Simulation summary

DFT-PBEsol predicts that cubic Co<sub>2</sub>FeSi (space group Fm-3m, No. 225) (uniaxial [001] strain of -3.6%, laterally clamped) has a net magnetization of 1.26 Bohr magnetons per atom. In the lab, unstrained Co2FeSi (Fm-3m) shows a saturation moment per atom of 1.49 μB (at 4.2 or 5 K).
DFT (LDA) gives cubic CaAlNi<sub>4</sub> (space group F-43m, No. 216) an electronic DOS in a window of about ±0.2 eV centered on the Fermi energy of 0.740 states/eV per atom.
SCAN predicts that trigonal SrMn<sub>2</sub>Bi<sub>2</sub> (space group P-3m1, No. 164) (fixed CaMn<sub>2</sub>Bi<sub>2</sub> cell) has a computed energy gap of 0.00 eV.
GFN1-xTB (tight binding) predicts that B2NP (space group P-4m2) (+3% biaxial strain in the (110) plane) has an average volume per atom of 9.1 Å³ per atom.
optB88-vdW gives Au2AgSn3In2 (space group P-4m2) (remark: doubtful: it includes the strain energy of another functional's geometry) a ΔH<sub>f</sub> of 0.03 eV/atom.
rVV10 gives rock-salt strontium oxide (space group Fm-3m, No. 225) a ΔH<sub>f</sub> of -2.98 eV/atom. Measurements on it find a formation enthalpy of -592 kJ/mol (298 K, Kubaschewski thermochemical tables).
DFT-HSE06 predicts that Ba2Au (space group P-3m1) has a bulk modulus B of 11 GPa.
optPBE-vdW gives tetragonal MnFe<sub>2</sub>Ru (space group I4/mmm, No. 139) (remark: without LO-TO splitting) a highest Γ-point phonon frequency of 220 cm-1.
DFT-r2SCAN gives rhombohedral Ba<sub>3</sub>Ca<sub>3</sub>Bi<sub>2</sub>SbH<sub>3</sub> (space group R32, No. 155) a reciprocal of the direction-averaged inverse hole effective mass of 0.845 m_e, a largest normal-mode wavenumber at the simulation cell's Brillouin-zone center of 770.8 cm-1 and an alloy formation enthalpy from the P-6m2 parent compounds BaCaBiH and BaCaSbH of 0.452 meV/atom.
DFT-PBEsol predicts that Rh3Sn (space group Pm-3m) has a computed energy gap of 0.00 eV.
DFT-PBEsol gives orthorhombic magnesium molybdate (space group Cmcm, No. 63) a reciprocal of the direction-averaged inverse hole effective mass of 1.362 m_e, a VRH shear modulus G of 40.94 GPa, an E<sub>VRH</sub> of 100.6 GPa, a Poisson's ratio (Voigt–Reuss–Hill average) of 0.229 and a v<sub>L</sub> (polycrystal) of 5.466 km s⁻¹.
DD-RSH-CAM predicts that orthorhombic ordered Cs<sub>0.75</sub>Rb<sub>0.25</sub>Br (space group Cmmm, No. 65) (uniaxial strain ∥ [001]: +3%) has a computed min. direct gap of 7.552 eV.
DFT-PBEsol gives orthorhombic ordered Al<sub>0.6</sub>Ga<sub>0.4</sub>P<sub>0.2</sub>As<sub>0.8</sub> (space group Imm2, No. 44) (remark: without LO-TO splitting) a highest Γ-point phonon frequency of 415 cm-1.
BEEF-vdW gives rhombohedral Mn2YZn (space group R3m, rhombohedral) an electronic DOS in a window of about ±0.2 eV centered on the Fermi energy of 0.847 states/eV per atom, a mean Fermi velocity ⟨v<sub>F</sub>⟩ of 2.359 10⁵ m/s and a largest local spin magnetic moment μ<sub>spin</sub> of 0.000 μB.
PBEsol+SOC gives tetragonal YAg<sub>3</sub>P (space group P4mm, No. 99) (fixed YPt<sub>3</sub>P cell) a computed energy gap of 0.00 eV.
DFT (LDA) gives orthorhombic CdGePAs (space group I2<sub>1</sub>2<sub>1</sub>2<sub>1</sub>, No. 24) (remark: doubtful: it includes the strain energy of another functional's geometry) a ΔH<sub>f</sub> of -0.05 eV/atom.
PET-MAD-S 1.6 (machine-learned potential) gives hexagonal V<sub>2</sub>Cu<sub>3</sub>Ir<sub>3</sub> (space group P-6m2, No. 187) a minimum optical phonon frequency ω<sub>min</sub> at the Γ point (imaginary modes negative) of 79.61 cm-1.
optB88-vdW gives rhombohedral ordered Ge<sub>0.8</sub>Sn<sub>0.2</sub> (space group R3m, No. 160) an average volume per atom of 27.0 Å³ per atom.
DFT-PBEsol predicts that monoclinic CsRbTlInO<sub>4</sub> (space group P2/m, No. 10) has a polycrystalline transverse sound velocity of 2.228 km s⁻¹ and a θ<sub>D</sub>^el of 290.6 K.
DFT-PBEsol predicts that tetragonal Mg<sub>4</sub>NbSO<sub>4</sub> (space group I4/m, No. 87) has a polycrystalline transverse sound velocity of 4.169 km s⁻¹ and a θ<sub>D</sub>^el of 615.6 K.
DFT (LDA) gives hexagonal Ca<sub>3</sub>ZnAl<sub>3</sub>Cd<sub>2</sub> (space group P-62m, No. 189) (remark: doubtful: it includes the strain energy of another functional's geometry) a ΔH<sub>f</sub> of -0.32 eV/atom.
OFR2 gives monoclinic ordered Sr<sub>2</sub>Se<sub>0.5</sub>S<sub>2.5</sub> (space group Cm, No. 8) an average volume per atom of 25.4 Å³ per atom.
optB88-vdW predicts that trigonal LaIrPoO<sub>6</sub> (space group P312, No. 149) has a computed energy gap of 0.00 eV.
HSEsol gives tetragonal Ag<sub>4</sub>OSe (space group P4mm, No. 99) a computed min. direct gap of 2.386 eV.
DFT-HSE06 predicts that Rb2LiBi (space group Cmcm) has a computed energy gap of 0.80 eV.
HISS gives CaCd2ZnSe4 (space group R3m) (remark: without LO-TO splitting) a highest Γ-point phonon frequency of 263 cm-1.
PET-OMat-S (machine-learned potential) gives cubic VCu<sub>2</sub>Al (space group Fm-3m, No. 225) a minimum optical phonon frequency ω<sub>min</sub> at the Γ point (imaginary modes negative) of 149.2 cm-1.
rigid-ion Morse (force field) predicts that delafossite ScCuO2 (space group R-3m) (+1.5% biaxial strain in the (11-20) plane, other dimensions held) has a strain energy of 7.611 meV/atom and an average in-plane stress (σ<sub>xx</sub> + σ<sub>yy</sub>)/2 (tensile > 0) of 6.087 GPa.
DFT-HSE06 gives tetragonal Ca<sub>2</sub>RhAgN (space group P4/mmm, No. 123) a ΔH<sub>f</sub> of -0.52 eV/atom.
PET-OMat-S (machine-learned potential) gives orthorhombic ordered Ga<sub>0.8</sub>Al<sub>0.2</sub>N (space group Imm2, No. 44) a ΔH<sub>f</sub> of -0.70 eV/atom.
BLYP gives Ag2CdGeSe2Te2 (space group C2) (-1% uniaxial strain along [010]) a strain energy of 0.241 meV/atom and a uniaxial stress (+ tensile, − compressive) of -0.235 GPa.
WC gives cubic MoNi<sub>2</sub> (space group Fd-3m, No. 227) an electronic DOS in a window of about ±0.2 eV centered on the Fermi energy of 1.327 states/eV per atom.